Calculated properties

Ca2CuF8 (calcium copper fluoride) (C2/m), (010) in-plane biaxial strain of +3%, no out-of-plane cell relaxation | r²SCAN | magnetic moment per atom: 0.09 Bohr magnetons per atom
B20-type manganese monogermanide | HSE | magnetic moment per atom: 1.35 Bohr magnetons per atom; vs experiment: saturation moment per atom = 1 μB (cubic B20 (FeSi type), ceramic, high-field magnetisation)
Mn5Co6Si (manganese cobalt silicide) (Immm) | r²SCAN | magnetic moment per atom: 1.75 Bohr magnetons per atom
Ca3Fe2O5I2 (I4/mmm) | mBEEF | magnetic moment per atom: 0.79 Bohr magnetons per atom
Co3Si (cobalt silicide) (Pm-3m) | SCAN | magnetic moment per atom: 1.15 Bohr magnetons per atom
intermetallic ZrFeCo4 (F-43m) | GAM | magnetic moment per atom: 1.39 Bohr magnetons per atom
UCu2As2 (uranium copper arsenide) (P-3m1) | GGA-PBEsol | magnetic moment per atom: 0.40 Bohr magnetons per atom
Cs4MoS4 (cesium molybdenum sulfide) (P-43m) | AM05 | magnetic moment per atom: 0.22 Bohr magnetons per atom
MnRuRhGe (manganese ruthenium rhodium germanide) (F-43m) | r²SCAN | magnetic moment per atom: 1.02 Bohr magnetons per atom
BaCaMnO4 (barium calcium manganese oxide) (I4mm), uniaxially strained by +0.5% along [001] | HSE | magnetic moment per atom: 0.00 Bohr magnetons per atom
intermetallic TaWMo2Co12 (P-6m2), under biaxial strain of +1% in the (0001) plane | GGA-PBEsol | magnetic moment per atom: 0.15 Bohr magnetons per atom
Mn2Zn2N (manganese zinc nitride) (P4/mmm) | WC (remark: doubtful) | magnetic moment per atom: 0.82 Bohr magnetons per atom
chromium(III) oxychloride (CrOCl), 2D sheet | GGA-PBEsol | magnetic moment per atom: 1.00 Bohr magnetons per atom
intermetallic TiRu2Ni (P4/mmm), fixed WRu2Ni cell | WC | magnetic moment per atom: 0.00 Bohr magnetons per atom
intermetallic LaFe (Cmcm), fixed LaPd cell | GGA-PBEsol | magnetic moment per atom: 0.67 Bohr magnetons per atom
LaIrSbO6 (P312), fixed LaTaSbO6 cell | r²SCAN | magnetic moment per atom: 0.11 Bohr magnetons per atom
L10 NiFe (P4/mmm), +4.5% shear strain between [001] and [110] | HSE | magnetic moment per atom: 1.83 Bohr magnetons per atom; vs experiment: unstrained NiFe (alloy, Fm-3m): saturation moment per atom = 1.64 μB (magnetic induction)
intermetallic Cr2Pd3Pt5 (Pm), AFM, alternating (001) planes | GGA-PBEsol | magnetic moment per atom: 0.01 Bohr magnetons per atom
intermetallic MoAu5 (P-62m), under biaxial strain of +2% in the (0001) plane | HSE (remark: doubtful: the cells may be in different spin or electronic states, so their differences needn't come from the stated change) | magnetic moment per atom: 0.54 Bohr magnetons per atom
MoFeCoGe (molybdenum iron cobalt germanide) (F-43m) | GGA-PBEsol | magnetic moment per atom: 0.68 Bohr magnetons per atom
intermetallic Ta3CoAu2Zn6 (Cmmm) | optB86b-vdW (remark: not the ground state) | magnetic moment per atom: 0.10 Bohr magnetons per atom
intermetallic Mn4Co8ZnIn3 (Pm-3m) | r²SCAN | magnetic moment per atom: 1.44 Bohr magnetons per atom
Cs2NaVI6 (P-3m1), +1.5% shear strain between [1-100] and [0001] | r²SCAN | magnetic moment per atom: 0.20 Bohr magnetons per atom
Ce2HfN2S2 (I4/mmm) | GGA-PBEsol | magnetic moment per atom: 0.28 Bohr magnetons per atom